Task: estimate the r2SCAN result for Sr$_{2}$PtNi$_{3}$ (R$\bar{3}$m).
Answer: D(E) averaged from about 0.2 eV below to about 0.2 eV above E$_{F}$ 0.816 states/eV per atom

Task: estimate the rVV10 result for Be2Si2PBi3 (C2).
Answer: CBM effective mass 0.37 m₀

Task: estimate the PET-MAD-S 1.6 (machine-learned potential) result for CsSn$_{2}$F$_{5}$ (I4/mmm).
Answer: ΔE$_{f}$ -2.55 eV/atom

Q: What does r2SCAN give for Li$_{2}$SiSe$_{3}$ (Imm2) (on the lattice of Li2GeSe3) (remark: without LO-TO splitting)?
A: The highest optical phonon frequency at Γ is 476 cm-1.

Task: estimate the MACE-MPA-0 (machine-learned potential) result for LaIn2Ge2 (P-3m1).
Answer: Voigt–Reuss–Hill shear modulus 19.07 GPa, aggregate Young's modulus Y (VRH) 51.31 GPa, stiffness matrix element C11 83.96 GPa, stiffness matrix element C12 41.94 GPa, stiffness matrix element C13 40.19 GPa and stiffness matrix element C33 85.95 GPa

Q: What does HSEsol give for AlBAsSb (R3m)?
A: The calculated electronic band gap is 0.00 eV.

Q: What does HSE06 give for cubic perovskite BaMoO$_{3}$ (+1.2% biaxial strain in the (001) plane)?
A: The volume is 13.1 Å3/atom.

Task: estimate the HSE06+D3(BJ) result for Bi$_{3}$AsO$_{4}$F$_{4}$ (P1).
Answer: ΔE$_{f}$ -1.70 eV/atom

Task: estimate the r2SCAN result for Pd$_{3}$Al (P6$_{3}$/mmc).
Answer: theoretical density 9.884 g/cm³, mean nearest-neighbour distance 2.696 Å, lattice parameter a 5.541 Å, lattice constant c 4.376 Å and mean distance d$_{avg}$ of the 12 nearest atoms from the Pd site 2.743 Å

Task: estimate the PBEsol result for Y$_{2}$OsAgC (P4/mmm) (remark: without LO-TO splitting).
Answer: highest optical phonon frequency at Γ 813 cm-1

Q: What does r2SCAN give for TiTaRuAl5 (P4/mmm)?
A: The ΔE$_{f}$ is -0.34 eV/atom.

Q: What does AM05 give for SrAgZnAl$_{2}$ (Imm2)?
A: The volume is 21.0 Å3/atom.

Q: What does PBEsol give for V$_{3}$B$_{4}$ (Immm) (remark: without LO-TO splitting)?
A: The highest optical phonon frequency at Γ is 921 cm-1.

Task: estimate the HSE06 result for Pb$_{4}$SeTe$_{3}$ (P4/mmm).
Answer: calculated lowest direct band-gap energy E$_{dir}$ 0.774 eV

Q: What does HISS give for moganite (SiO$_{2}$) (C2/c) (+1.5% biaxial strain in the (010) plane, other dimensions held)?
A: The calculated electronic band gap is 8.75 eV.
Measurements on unstrained SiO2 (phase not stated) find a band gap of 9.0 eV (indirect).

Q: What does HSE06 give for HfTiZr$_{6}$ (Cmmm)?
A: The calculated electronic band gap is 0.00 eV.

Q: What does PBEsol give for Rb$_{6}$OTe$_{2}$ (Fm$\bar{3}$m)?
A: The lowest optical phonon frequency at Γ (imaginary shown as negative) is 26.84 cm-1, the orientationally averaged electronic relative permittivity ε$_{r}$,∞ is 4.416, the direction-averaged n(0) is 2.102 and the double refraction (n$_{e}$ − n$_{o}$) is 0.000.

Q: What does PBEsol give for RbKAg$_{2}$Se$_{2}$ (P$\bar{3}$m1)?
A: The ΔE$_{f}$ is -0.66 eV/atom.

Q: What does CHGNet 0.3.0 (machine-learned potential) give for Cs$_{2}$K$_{2}$Cd$_{4}$AsP$_{3}$ (Cm) (at 0.5 GPa) (remark: without LO-TO splitting)?
A: The highest optical phonon frequency at Γ is 227 cm-1.

Q: What does PBEsol give for InSiP (R3m) (remark: doubtful)?
A: The CBM effective mass is 0.18 m₀.

Task: estimate the AM05 result for rock-salt CrN (Fm-3m).
Answer: D(E) averaged from about 0.4 eV below to about 0.4 eV above E$_{F}$ 0.935 states/eV per atom, spin polarization ratio near the Fermi energy 60.74 % and highest spin moment of any atom 2.350 μ_B
Experiment gives CrN (Fm-3m) an ordered moment of 2.4 μB (for Cr, in the orthorhombic phase below the Néel point, by neutron diffraction).

Task: estimate the HSE06 result for Sc$_{4}$AsSb$_{3}$ (Cmmm).
Answer: ΔE$_{f}$ -1.23 eV/atom

Q: What does r2SCAN give for BeCdZn$_{2}$S$_{4}$ (R3m)?
A: The lattice parameter a is 3.788 Å, the lattice constant c is 37.86 Å, the theoretical density is 4.029 g/cm³, the mean nearest-neighbour distance is 2.272 Å, the distance from sulfur to the closest atom in its first coordination shell is 2.080 Å and the longest S bond length in the first coordination shell is 2.508 Å.

Q: What does PET-OMAD-S (machine-learned potential) give for Mg$_{5}$CdZn$_{4}$Sn$_{2}$ (I4/mmm) (remark: doubtful: the cell and its end members may not have kept one structure)?
A: The ΔE$_{mix}$ vs. P4/mmm Mg$_{3}$Zn$_{2}$Sn and P4/mmm Cd$_{3}$Zn$_{2}$Sn is -7.157 meV atom⁻¹.

Task: estimate the HSE12 result for CdSe (Fm-3m) (+1% biaxial strain in the (001) plane).
Answer: lowest optical phonon frequency at Γ (imaginary shown as negative) 64.00 cm-1

Task: estimate the LDA+U result for CsK$_{4}$CuO$_{2}$Se (P4/mmm).
Answer: CBM effective mass 0.52 m₀

Q: What does HSE06 give for SrPt$_{3}$In$_{2}$ (P6/mmm)?
A: The ΔE$_{f}$ is -0.80 eV/atom.

Task: estimate the PET-MAD-S 1.6 (machine-learned potential) result for SrLuAgSe$_{3}$ (C2/m).
Answer: Voigt–Reuss–Hill shear modulus 24.96 GPa, aggregate Young's modulus Y (VRH) 64.87 GPa, largest normal-mode wavenumber at the simulation cell's Brillouin-zone center 190.6 cm-1, Poisson's ratio (Hill) 0.300, isotropic aggregate V$_{P}$ 3.645 km s⁻¹ and speed of sound (shear waves, polycrystal) 1.949 km s⁻¹

Q: What does HSE06 give for In2SnTeO8 (Cmmm) (at 2 GPa)?
A: The longest Sn bond length in the first coordination shell is 2.137 Å and the ΔV/V is -1.126 %.

Q: What does PET-OMat-S (machine-learned potential) give for LaYAuPd (F$\bar{4}$3m)?
A: The Voigt–Reuss–Hill shear modulus is 4.98 GPa, the aggregate Young's modulus Y (VRH) is 14.62 GPa, the stiffness matrix element C11 is 103.9 GPa, the stiffness matrix element C12 is 61.26 GPa, the stiffness matrix element C44 is 0.64 GPa and the Poisson's ratio (Hill) is 0.468.

Task: estimate the PBEsol on HSE06 bands with spin–orbit coupling result for 2H-WSe2 (P63/mmc) (+0.5% uniaxial strain along [11-20]).
Answer: hole mobility μ$_{h}$ at 300 K (averaged over directions) 473.9 cm2/V·s, hole mobility parallel to the applied stress at 300 K 558.7 cm2/V·s and 300 K mobility of holes averaged over directions perpendicular to the stress 431.5 cm2/V·s
Experimentally, unstrained WSe2 (P63/mmc) has a hole mobility of 80 cm²/(V s).

Q: What does PBEsol give for ZrTi2N (Cmmm)?
A: The calculated electronic band gap is 0.00 eV.